As measured, bulk PbSnS2 (Pnma) has an optical gap of 1.05 eV. At the LDA level, a 2D sheet of monoclinic lead tin sulfide PbSnS2 (space group P2_1/m) (1-layer) shows a calculated electronic band gap of 1.4 eV. At the PBEsol level, a thin film exposing the (100) face of Ta-W compound TaW (approximately 10 Å thick) shows a calculated electronic band gap of 0.0 eV. In the lab, GeSe (Pnma) shows a band gap of 1.26 eV (nanostructure, 4 layers, diffuse reflectance). At the HSE06@PBE level, a 2D sheet of alpha-germanium(II) selenide (space group Pnma) (N = 2 layers) shows a calculated electronic band gap of 1.5 eV. In experiments on bulk Zr (hexagonal, P63/mmc), the band gap is 0 eV (a metal, no gap). At the WC level, alpha-zirconium(0001) (15.4-Å-thick slab) shows a calculated electronic band gap of 0.0 eV. When Si0.5Ge0.5 (alloy, amorphous) is measured, the optical gap is 1.45 eV (film, hydrogenated a-Si,Ge:H, about 50 at.% Ge, glow discharge, Tauc plot). At the PBE0@PBE level, orthorhombic SiGe(010) (space group Ama2) (H-passivated thin film, t = 5.5 Å) shows a calculated electronic band gap of 3.3 eV. In the lab, bulk NbN (Fm-3m) shows a band gap of 0 eV (a metal, no gap). According to vdW-DF, WC-type niobium(III) nitride(11-20) (space group P-6m2) (5.9-Å-thick slab) has a calculated electronic band gap of 0.0 eV. According to PBEsol, a thin film exposing the (001) face of tantalum monoboride (TaB) (≈8 Å thick, Ta → W substitution at the outermost Ta sites) has a calculated electronic band gap of 0.0 eV. According to HSE06, Pb2Sn2SeS3 (space group Fmm2) has a calculated electronic band gap of 0.0 eV. According to rev-vdW-DF2, a 2D sheet of orthorhombic SnGeSe2 (space group Pmc2_1) (1-layer) has a calculated electronic band gap of 1.0 eV. According to TPSS, monoclinic cobalt cadmium antimonide CoCdSb4 (space group P2_1/c) has a calculated electronic band gap of 0.0 eV. Experiment gives Ba0.5Sr0.5TiO3 (alloy, Pm-3m) an optical gap of 3.05 eV (film, spin-coated at 5500 rpm on Si(100), annealed 850 C, reflectance Tauc plot). At the rSCAN level, cubic BST 50/50 (BaSrTi2O6) (space group Fm-3m) shows a calculated electronic band gap of 2.2 eV. According to PBE, rhombohedral Y2In2AlGa3O12 (space group R3) has a calculated electronic band gap of 2.7 eV. According to r²SCAN, trigonal Ni-Ag-In compound NiAgIn(11-20) (space group P3m1) (4.4-Å-thick slab) has a calculated electronic band gap of 0.0 eV. According to RPBE, the (0001) surface of MoGaSi (space group P3212) (6.6 Å film) has a calculated electronic band gap of 0.0 eV. At the PBE0@PBE level, the (111) facet of vacancy-ordered double perovskite cesium hexaiodostannate(IV) (13.9-Å-thick slab) shows a calculated electronic band gap of 1.9 eV. Experimentally, bulk ZnSe (F-43m) has a band gap of 2.8 eV (0 K). According to PBE0@PBE, the (110) facet of zinc monoselenide (ZnSe) (12.0-Å-thick slab) has a calculated electronic band gap of 3.5 eV. According to PBEsol, the (010) surface of FeGeSi (space group Ima2) (5.7 Å film) has a calculated electronic band gap of 0.0 eV. At the r2SCAN+D4 level, a 2D sheet of tetragonal anhydrous lithium hydroxide (LiOH) (space group P4/nmm) (N = 3 layers) shows a calculated electronic band gap of 4.6 eV. When bulk LiNbO3 (R3c) is measured, the optical gap is 3.78 eV. At the WC level, rhombohedral lithium metaniobate(11-20) (space group R3c) (5.1-Å-thick slab) shows a calculated electronic band gap of 3.5 eV. At the HSEsol level, HfZrPt2Se8 (space group C2/m) shows a calculated electronic band gap of 0.4 eV. At the PBE level, monoclinic InGaAl4B2P8 (space group Pm) shows a calculated electronic band gap of 0.7 eV. In the lab, MgO (rock salt, Fm-3m) shows a band gap of 7.83 eV. At the HSE06 level, wurtzite magnesium monoxide shows a calculated electronic band gap of 5.1 eV. At the r²SCAN level, orthorhombic cadmium arsenide CdAs(010) (space group Pbca) (7.8-Å-thick slab) shows a calculated electronic band gap of 0.9 eV. At the PBE level, trigonal Li2BaMgAs2O8 (space group P-3) shows a calculated electronic band gap of 4.0 eV. When bulk CaSe (NaCl structure, Fm-3m) is measured, the band gap is 3.85 eV (2 K, indirect, X-Gamma). According to PBEsol, NaCl-type calcium monoselenide(110) (6.3-Å-thick slab) has a calculated electronic band gap of 1.2 eV. According to HSE06, rhombohedral Sn2SSe(11-20) (space group R-3m) (4.1-Å-thick slab) has a calculated electronic band gap of 1.8 eV. At the HSE06@PBE level, rhombohedral magnesium cadmium selenide MgCdSe2(11-20) (space group R3m) (6.5-Å-thick slab) shows a calculated electronic band gap of 2.8 eV. At the HSEsol level, Sb4SeSTe4 (space group Pm) shows a calculated electronic band gap of 0.6 eV. At the PBEsol level, a (001) film of LiAg (about 9 Å thick) shows a calculated electronic band gap of 0.0 eV. According to GW (G₀W₀@PBE), chalcopyrite BeGeAs2 has a calculated electronic band gap of 1.1 eV. At the HSEsol level, a sheet of Sn2Pt2S4Te3Se (remark: doubtful: the gap is so narrow that the bands may be crossed or inverted) shows a calculated electronic band gap of 0.1 eV. At the r²SCAN level, the (10-11) surface of Au2In3Sn (space group R-3m) (12.0 Å film) shows a calculated electronic band gap of 0.0 eV.